At the vdW-DF level, cubic AlB3N4 (P-43m, cubic) shows a me* of 0.42 m0.

At the GGA-PBEsol level, O3-LiCoO2 shows a lowest q = 0 optical phonon frequency ν_opt (minus sign if imaginary) of 241.9 cm-1, a lattice thermal conductivity at 300 K, averaged over x, y and z of 27.80 W m-1 K-1, a lattice thermal conductivity κ⊥ (normal to c) at 300 K of 38.03 W m-1 K-1, a lattice thermal conductivity in the c direction at 300 K of 7.319 W m-1 K-1 and an average κL at 300 K (isotopically pure) of 28.32 W m-1 K-1. As measured, it has a thermal conductivity of 4 W/(m K) (polycrystal, 280 K, steady-state).

At the PET-OMAD-S (machine-learned potential) level, rutile-type RuO2 (remark: without LO-TO splitting) shows a highest Γ-point phonon frequency of 713 cm-1. In experiments on it, the highest zone-centre phonon is 716 cm⁻¹ (rutile, single crystal, B2g, highest of Raman-active modes only, Raman scattering).

At the GGA-PBE level, rocksalt CaSe (Fm-3m, cubic) (+2% biaxial strain in the (001) plane, other dimensions held) shows a calculated bandgap energy of 2.18 eV. Measurements on unstrained CaSe (NaCl type, Fm-3m) find a band gap of 3.85 eV (single crystal, 2 K, indirect, X conduction band to Γ valence band).